Computed values

Calculations on Sn substituting for Si in Cd2Si2P3As in C2 (8.33% Sn) with HSE06 hybrid DFT yield an a-axis length of 12.11 Å, a b of 5.744 Å, a c of 5.789 Å, an average nearest-neighbor distance at the 4-coordinate dopant site of 2.514 Å and a relative change in volume per atom of 1.498 %.
With HSE06+D3, we obtain for an atomically thin sheet of Sn$_{2}$SSe$_{3}$ in Cm, No. 8 (number of layers: 1) (remark: doubtful) a conduction band minimum below the vacuum level of 4.98 eV.
With r2SCAN meta-GGA, we obtain for neutral $\mathrm{Vac_{Se}}$ (site 1 of 2) in ZnY$_{4}$Se$_{3}$ in I4/mmm, No. 139 (32-atom supercell, referenced to the pure elements) a defect formation energy of 4.72 eV.
With DFT (PBEsol), we obtain for InNiLa$_{3}$SbS$_{6}$ in P1, No. 1 (close dopant pair) (remark: not the ground state; doubtful: the reference from which the result counts may be unsound) a binding energy E$_{b}$ of the defect pair (negative for attraction) of -2.542 eV.
With DFT (PBEsol), we obtain for $\mathrm{Pb_{Al}}$ in Al$_{2}$Ir$_{3}$Mn in P4/mmm, No. 123 (substitution level 1/8) a DOS near E$_{F}$ (about ±0.4 eV) of 0.404 states/eV per atom, a M$_{tot}$ per cell of 0.100 μ_B and a maximum atom-resolved spin moment of 3.656 μ_B.
Calculations on the (110) Rh$_{4}$MnTi$_{5}$ surface in P4/mmm, No. 123 (t$_{film}$ = 6.3 Å) with DFT (PBEsol) yield an E$_{vac}$ − E$_{F}$ of 4.41 eV.
Calculations on ZnGeAs$_{2}$ in Ama2, No. 40 with SevenNet-l3i5 (machine-learned potential) yield a V/N of 23.7 Å^3/atom. Experiment gives ZnGeAs2 (I-42d) a volume of 22.40 Å³/atom (diffraction).
Calculations on $\mathrm{Si_{Ge}}$ (site 1 of 2) in CuGe$_{2}$P$_{3}$ in Cc, No. 9 (substitution level 1/12) with r2SCAN0 (remark: doubtful: the cell isn't fully relaxed) yield a theoretical largest spacing between adjacent energy levels near the Fermi level of 1.480 eV and a theoretical gap between the highest occupied and lowest unoccupied levels of 1.480 eV. Measurements on undoped CuGe2P3 (phase not stated) find a band gap of 0.9 eV (298 K).
With DFT (PBEsol), we obtain for a neutral Ca vacancy in CaCoAsO4F in C2/c (32-atom cell) a M$_{tot}$ per cell of 14 μ_B and a maximum atom-resolved spin moment of 2.776 μ_B.
Calculations on clinopyroxene CaZnGe2O6 in C2/c with r2SCAN meta-GGA yield an a-axis length of 10.17 Å, a b of 8.955 Å and a c of 5.434 Å. Experimentally, it has a = 10.166, b = 9.01, c = 5.437 Å (published diffraction cell, on the paper's own axes).
Calculations on BaCaMg in I4mm with N12-SX yield a DOS near E$_{F}$ (about ±0.4 eV) of 0.891 states/eV per atom.
With DFT-LDA, we obtain for a thin (001)-oriented layer of TiCaF$_{6}$ (slab thickness of about 8 Å) an IP of 9.85 eV.
Calculations on $\mathrm{Sb_{Ni}}$ (site 1 of 2) in Ni$_{4}$CaO$_{8}$ in R$\bar{3}$m, No. 166 (x_Sb = 6.25%) with DFT (PBEsol) yield a DOS near E$_{F}$ (about ±0.4 eV) of 0.440 states/eV per atom, a spin polarisation in the vicinity of the Fermi level of 53.86 %, a M$_{tot}$ per cell of 8.99 μ_B and a maximum atom-resolved spin moment of 1.065 μ_B.
Calculations on Cr$_{5}$MgTe$_{3}$Se$_{5}$ in Cm, No. 8 with DFT (PBEsol) yield a spin polarisation in the vicinity of the Fermi level of 81.09 % and a maximum atom-resolved spin moment of 3.328 μ_B.
With r2SCAN+rVV10, we obtain for $\mathrm{Zn_{Ni}}$ in Ni$_{4}$ScMg in F$\bar{4}$3m, No. 216 (substitution level 1/16) a DOS near E$_{F}$ (about ±0.4 eV) of 0.734 states/eV per atom.
Calculations on neutral $\mathrm{Va_{V}}$ in Ag$_{2}$V$_{3}$SbS$_{6}$ in P$\bar{6}$2m, No. 189 (36-atom supercell, referenced to the pure elements) with r2SCAN+D3(BJ)-ATM yield a defect formation energy of 5.09 eV.